Calculated properties

DFT (r2SCAN) predicts that HfTi2Cr2N5 (space group #160) (-1.2% biaxial strain in the (10-10) plane) has a volume of 9.5 Å³/atom. DFT (LDA) gives Mn3PtN (space group P-4m2) a ν_H of 0.222, a v_L (polycrystal) of 5.461 km/s, an isotropic aggregate V_S of 3.265 km/s and a Debye temperature from elastic constants of 490.0 K. DFT (r2SCAN) predicts that CaPdCuGa2 (space group #119) (at 10 GPa) has an a-axis length of 3.991 angstrom, a lattice constant c of 10.39 angstrom, a theoretical density of 7.015 g/cm³, a nearest-neighbor distance averaged over all atoms of 2.554 angstrom, a shortest Pd nearest-neighbour distance of 2.424 angstrom and a largest Pd–ligand distance in the first coordination shell of 2.424 angstrom. SG4 gives V3PtB4 (space group #47) an E_f of -0.77 eV per atom. hybrid DFT (HSE06) gives MnFePt6Ni (space group #42) a magnetization M of 1.18 μB/atom. DFT (r2SCAN) gives Ce2HfO6 (space group #164) (-3% uniaxial strain along [0001]) an a-axis length of 3.809 angstrom, a lattice constant c of 8.842 angstrom, a theoretical density of 8.292 g/cm³, a nearest-neighbor distance averaged over all atoms of 2.224 angstrom, a shortest O nearest-neighbour distance of 2.078 angstrom and a largest O–ligand distance in the first coordination shell of 2.698 angstrom. DFT-PBEsol predicts that Y6CdIn5 (space group #65) has a density of states within about 0.4 eV of the Fermi energy of 0.591 states/eV per atom. r2SCAN+D3(BJ)-ATM predicts that C4H4O2 (space group #4) has an E_f of -0.32 eV per atom. hybrid DFT (HSE06) predicts that Ti4RuRh (space group #123) (on the lattice of Zr4RuRh) has a density of states within about 0.2 eV of the Fermi energy of 0.594 states/eV per atom. optB88-vdW predicts that TiPtGe2 (space group #26) (+3% uniaxial strain along [010]) (remark: doubtful: it relaxed to a cell whose proportions differ from the given one's by over 8%) has a volume of 17.3 Å³/atom. r2SCAN+D3(BJ) gives C34H42N6NiS4 (space group #2) (remark: without LO-TO splitting) a highest-frequency Γ mode without LO–TO splitting of 3229 cm^-1. DFT-PBEsol predicts that ZnAc2O4 (space group I4/mmm) (-1% biaxial strain in the (001) plane) has a volume of 14.4 Å³/atom. WC predicts that hematophanite (Pb4Fe3O8Cl) (at 12 GPa) (remark: doubtful: the average over energy may be far from the value at the Fermi level itself, and can even change the other way) has a density of states within about 0.4 eV of the Fermi energy of 0.376 states/eV per atom. When H4MnAs3NS6 (R3) is measured, the band gap is 2.08 eV (optical absorption edge). hybrid DFT (HSE06) predicts that H4MnAs3NS6 (space group #146) has a calculated VBM–CBM gap of 2.97 eV. DFT (r2SCAN) gives ScRuCuSn (space group #216) a bulk modulus B of 145 GPa. DFT-PBEsol predicts that CoNiP (space group P4/nmm) has a bulk modulus B of 240 GPa. DFT (r2SCAN) gives Hf3Mo4N7 (space group #12) an E_f of -0.99 eV per atom. HSE12s gives Co2NiPd (space group #11) (on the lattice of Co2NiCu) (remark: doubtful: the run may have ended in a false, metastable or unconverged electronic or spin state) a density of states within about 0.2 eV of the Fermi energy of 0.264 states/eV per atom, a spin polarisation of the electronic states near the Fermi level of -24.76 % and a max. atomic spin moment m_s of 2.341 Bohr magnetons. DFT (r2SCAN) predicts that WMo2CrC4 (space group #44) (Imm2 order with 67% unlike pairs) has a theoretical density of 9.951 g/cm³, a nearest-neighbor distance averaged over all atoms of 2.136 angstrom, an a-axis length of 5.557 angstrom, a unit cell dimension b of 5.758 angstrom and a lattice constant c of 9.926 angstrom. DFT (r2SCAN) gives chalcopyrite silver thiogallate (+3.6% biaxial strain in the (100) plane, other dimensions held) an electron band mass of 0.17 m₀. PET-OMat-S (machine-learned potential) gives CrTi2HfC2N2 (space group #8) (Cm order with 42% unlike pairs) an E_f of -1.06 eV per atom. r2SCAN+D3(BJ) gives Ti3Sn (space group Cmcm) (-3% biaxial strain in the (001) plane) a density of states within about 0.2 eV of the Fermi energy of 0.821 states/eV per atom, an E(ε) − E(0) of 28.13 meV atom⁻¹ and an average in-plane normal stress (+ tensile, − compressive) of -9.177 GPa. Experiment gives unstrained As2Te3 (C2/m) a band gap of 1.0 eV (298 K). HSE06+D3(BJ) predicts that α-As2Te3 (space group C2/m) (+1% uniaxial strain along [001]) has a calculated VBM–CBM gap of 0.78 eV. PET-OMat-S (machine-learned potential) predicts that Ga6InN2As5 (space group #8) has a Debye temperature from elastic constants of 322.2 K.